crystal; space group; system; experiment; method; remark; calculated energy band gap [eV]
Pt4TiSSe9; P3m1; -; -; DFT-LDA; -; 0.00
cubic CoFeTaTi; F4̄3m, No. 216; -1% isotropic strain within the (001) plane; -; mBEEF; -; 0.00
rhombohedral Ni₂CoGe₄; R3̄m, No. 166; -; -; r2SCAN meta-GGA; -; 0.00
FeSi-type RuSi; P2₁3, No. 198; uniaxial ε_[110] = +2.4%, ε_⊥ = 0; unstrained RuSi (P213): band gap = 0.26 eV (electrical transport); EV93; -; 0.20
orthorhombic CdBa₂As₂; Ibam, No. 72; lattice parameters set to Ba₂MgAs₂ values; -; GGA-PBEsol; -; 0.56
rhombohedral Ga₂NAs; R3m, No. 160; +0.8% isotropic strain within the (0001) plane; -; PBEsol+SOC; -; 0.00
orthorhombic GaZnTiMg; Pmmm, No. 47; -; -; HSE12; -; 0.00
Cs2MgPbP2; P-4m2; -; -; N12-SX; -; 0.00
C6H8N2O4; P21/c; -; -; r²SCAN+D4; -; 3.39
trigonal Fe₂SrO₆; P3̄1m, No. 162; -; -; rev-vdW-DF2; "not the ground state; doubtful: the gap is so narrow that the bands may be crossed or inverted"; 0.06
hexagonal AlMnNb; P6₃/mmc, No. 194; (112̄0)-layered antiferromagnetic order; -; HISS; -; 0.00
orthorhombic IrRuO₄; Cmmm, No. 65; uniaxial strain ε = +3% along [010]; -; OFR2; -; 0.00
rhombohedral Pb₄GeS₂Se₃; R3̄m, No. 166; -1% isotropic strain within the (112̄0) plane; -; HISS; -; 0.69
monoclinic Sn₂Te; C2/m, No. 12; -; -; GGA-PBEsol; -; 0.00
triclinic GaHgCl₄; P1̄, No. 2; uniaxial strain ε = -2.4% along [100]; -; GW (G₀W₀@r²SCAN); -; 5.14
hexagonal GaTi₄C₂Se; P6̄m2, No. 187; -; -; SG4; -; 0.00
tetragonal Al₂SSe₂; I4₁md, No. 109; pressure: 2 GPa; -; MN12-SX; -; 3.40
hexagonal ZrW₄TaN₆; P6̄m2, No. 187; -; -; HSE06 hybrid DFT; -; 0.00
monoclinic CuAuO; P2₁/m, No. 11; +0.5% isotropic strain within the (100) plane; -; HSEsol; -; 1.45
tetragonal Hf₂Si; I4/mcm, No. 140; -; -; HSE06 hybrid DFT; -; 0.00
rhombohedral Cd₂Pb₃S₅; R3m, No. 160; lattice parameters set to Pb₃Zn₂S₅ values; -; HSE06 hybrid DFT; -; 1.57
tetragonal AgBa₂SbO₆; I4/m, No. 87; uniaxial strain ε = +2.4% along [001]; -; HSE06 hybrid DFT; -; 2.22
Hf6SnBi2; P-62m; -; -; GGA-PBEsol; -; 0.00
ZrTeSe4; C2/m; +1.5% biaxial strain in the (100) plane; -; GW (G₀W₀@r²SCAN); -; 0.99
C11H13ClN2O; P-1; +1.5% uniaxial strain along [100], other dimensions held; -; rVV10; doubtful: the cell isn't fully relaxed; 3.00
orthorhombic Ga₃Cu₂NiZrSc₂; Imm2, No. 44; -; -; HSE06 hybrid DFT; -; 0.00
TiMo4Al; C2/m; -0.75% uniaxial strain along [001]; -; BEEF-vdW; -; 0.00
orthorhombic Ag₂GeS₃; Cmc2₁, No. 36; uniaxial strain ε = -1.2% along [010]; unstrained Ag2GeS3 (Cmc21): band gap = 1.98 eV (optical absorption edge); SOGGA; -; 0.47
Mn2FeCoNi2; P3m1; on the lattice of Mn2FePtNi2; -; r2SCAN meta-GGA; -; 0.00
tetragonal AgLa₃N₃; P4/mmm, No. 123; -; -; HSE06 hybrid DFT; -; 0.00
tetragonal CoCaSb₂; P4/nmm, No. 129; pressure: 6 GPa; -; GGA-PBEsol; -; 0.00
tetragonal GaCuMn₂N; P4/mmm, No. 123; -; -; r2SCAN meta-GGA; not the ground state; 0.00